Compound	Symmetry	System	Functional	Remark	Theoretical minimum direct energy gap [eV]	experiment
LiInTe₂	I4/mcm, no. 140	-	HSE06+D3(BJ)	-	1.325	LiInTe2 (chalcopyrite, I-42d): band gap 1.46 eV
Al₂O₃	Fdd2, no. 43	-	HSE06@PBE	-	6.163	Al2O3 (α, R-3c): band gap 8.7 eV (single crystal)
GaAlSb₂	Cm, no. 8	-	HSE06@PBE	-	0.957	-
SrHfO₃	R3m, no. 160	constrained to the SrTiO₃ lattice	LDA (VWN)	-	3.720	SrHfO3 (Pnma): band gap 6.1 eV (film, spectroscopic ellipsometry)
Zr4SSe7	-	sheet	HSE06@PBE	-	1.464	-
HfSiN₂O	Cm, no. 8	constrained to the GeSiN₂O lattice	PBE0	-	5.631	-
Sn₂PtS₄Se₂	-	2D slab, biaxial in-plane strain ε = -1.6%	HSE06@PBE	-	2.329	-
WSeTe	P-3m1, no. 164	-	r2SCAN+rVV10	-	1.282	-
CsCl-type KCl	-	-	PBEsol+D3	-	5.332	KCl (Fm-3m): band gap 8.7 eV (single crystal, direct)
Cu₂GaAlO₄	P-3m1, no. 164	+3.6% biaxial (10-10) strain at constant perpendicular cell length	rSCAN	-	2.116	-
matlockite-type CaFCl	-	-	GW (G0W0 from PBE)	-	8.974	-
Al₅P₄As	R3m, no. 160	constrained to the Ga₅P₄As lattice	LDA	-	2.196	-
Pb₂SnTiO₆	Imm2, no. 44	-	LDA (VWN)	-	2.425	-
Na₃V₆N₁₁	P4bm, no. 100	+1.2% equibiaxial strain in (100)	r2SCAN0	-	2.882	-
Sc₂In₂YAlN₆	Cm, no. 8	-	PBE	-	1.837	-
InAlN₂	P3m1, no. 156	-	PBEsol0	-	2.724	Al0.5In0.5N (alloy, wurtzite, P63mc): optical gap 2.56 eV (film, sputtered on sapphire, degenerate n-type 10^20-10^21 cm-3, Burstein-Moss shifted)
MgCdSn₂O₆	R3, no. 146	pressurized to 9 GPa	TPSS	-	2.052	-
ScSbSe₃	-	2D slab	HSEsol	-	1.801	-
CdZnSeTe	P3m1	-3% uniaxial strain along [1-100]	RPBE	-	0.690	-
Ga₄P₃As	P-4m2, no. 115	-2.4% equibiaxial strain in (001)	HSE06@PBE	-	2.196	-
Sc₂Ge₂Te₅	P-3m1, no. 164	+1.2% equibiaxial strain in (0001)	PBE	-	0.722	-
Li₃Bi	P6₃/mmc, no. 194	ε_[0001] = -0.8%, uniaxial	PBE+D3	-	0.939	-
TiSi2-type RuAl₂	-	ε_[100] = -2%, uniaxial	MS2	doubtful: the gap is so narrow that the bands may be crossed or inverted	1.262	-
Sc₂Te₂ClI	P3m1, no. 156	-	GLLB-SC	-	2.462	-